GaAlAsSb (P3m1), at 1 GPa by CHGNet 0.3.0 (machine-learned potential) → mean atomic volume 25.9 Å³ per atom
Na2CO3 (C2/m), -0.75% biaxial strain in the (001) plane by PBE0@PBE → calculated minimum direct band gap 6.513 eV
CoNiSn₂ intermetallic (Pmm2), +1.2% uniaxial deformation along [100] by PBE → lattice constant a 3.462 Å, length of lattice vector b 3.665 Å, c-axis length 5.290 Å, mass density 8.783 g cm⁻³, mean nearest-neighbour (NN) spacing 2.553 Å, shortest bond length from Co to its first coordination sphere 2.555 Å
yttrium gallium nitride YGaN₂ (P3m1) by PBEsol → Debye temperature derived from elastic moduli 370.8 K
K₂BaMgP₂O₈ (P3̄m1), -1% biaxial strain parallel to (0001) by PET-OMat-S+D3(BJ) (machine-learned potential) → E(ε) − E(0) 1.842 meV/atom, average in-plane stress (σ_xx + σ_yy)/2 (tensile > 0) -2.270 GPa
rhombohedral LaMnO₃ by r2SCAN → max. atomic spin moment m_s 3.419 μ_B [measured: LaMnO3 (orthorhombic perovskite, Pnma): ordered moment 3.87 μB (powder, for Mn, earlier experiment)]
CoNbSe4 (P-6m2) by rev-vdW-DF2 → D(E) averaged from about 0.2 eV below to about 0.2 eV above E_F 0.759 states/eV per atom
CdZn₃ intermetallic (Pmm2) by LDA (VWN) → D(E) averaged from about 0.2 eV below to about 0.2 eV above E_F 0.274 states/eV per atom, mean Fermi speed 11.02 10⁵ m/s
Hg₆SSe₅ (Cm) by PET-OMAD-S (machine-learned potential) → mean atomic volume 28.2 Å³ per atom
hcp Li by PBE → mean atomic volume 20.1 Å³ per atom [measured: volume 21.34 Å³/atom (78 K, diffraction)]
palladium copper antimonide Pd₃Cu₃Sb₂ (Pmm2) by LDA → calculated band gap 0.00 eV
Ti₄S₂Se₃Te₃ (P3m1) by optB88-vdW → calculated band gap 0.00 eV
SrScGa8 (C2/m) by PET-OMat-S (machine-learned potential) → B_0 55 GPa
alpha-Sn (Fd3̄m) by PBEsol → mean atomic volume 35.1 Å³ per atom [measured: volume 34.19 Å³/atom (diffraction)]
hafnium zirconium nickel silicide HfZrNi₂Si₄ (Pm), +3% biaxial strain parallel to (001) by PBE → D(E) averaged from about 0.2 eV below to about 0.2 eV above E_F 0.340 states/eV per atom
Mg₂CdPCl₃ (P4/mmm) by PET-OMAD-S (machine-learned potential) → formation energy from the elements -1.16 eV per atom
vanadium molybdenum sulfide VMoS₅ (I4mm) by PET-OMat-S (machine-learned potential) → mean atomic volume 30.6 Å³ per atom
MnSnTi2O6 (R3), on the lattice of MnCoTi2O6 by LDA → max. atomic spin moment m_s 4.465 μ_B
Sn₂GeSiO₈ (Pmmm), -1% biaxial strain parallel to (100) by PBE → mean atomic volume 10.7 Å³ per atom
HfSi₃C₄ (P3m1) by MACE-MPA-0 (machine-learned potential) → formation energy from the elements -0.08 eV per atom
SnGe₃S₄ (Cmmm) by PET-OMat-S (machine-learned potential) (remark: without LO-TO splitting) → highest phonon wavenumber at q = 0 (without LO–TO splitting) 230 cm⁻¹
magnesium titanium tin oxide Mg₂TiSn₃O₁₀ (Cm), +0.75% biaxial strain parallel to (001) by LDA → mean atomic volume 12.5 Å³ per atom
indium gallium antimonide In₃Ga₂Sb₅ (R3m), -2% biaxial strain parallel to (0001) by LDA → calculated band gap 0.00 eV
hafnium zirconium tantalum nitride HfZr₂TaN₄ (P3m1) by PBEsol → D(E) averaged from about 0.4 eV below to about 0.4 eV above E_F 0.318 states/eV per atom
CaH2O2, sheet by rSCAN → electron affinity (EA) 0.85 eV
In₂SbAs (Pmm2) by LDA → mean atomic volume 30.8 Å³ per atom
molybdenum oxide MoO₃, freestanding sheet by LDA → electron affinity (EA) 6.96 eV
SnSi₅C₆ (P3m1) by HSE06@PBE → calculated minimum direct band gap 3.367 eV
C, freestanding sheet, biaxial strain ε_∥ = +1.2% by LDA (remark: doubtful) → work function φ 4.68 eV
indium gallium arsenide InGaAs₂ (P3m1) by GFN1-xTB (tight binding) → mean atomic volume 25.2 Å³ per atom
Au2Na (Fd-3m) by PBEsol → D(E) averaged from about 0.2 eV below to about 0.2 eV above E_F 0.232 states/eV per atom
SbAlAs₂ (P3m1) by PBEsol → mean atomic volume 26.1 Å³ per atom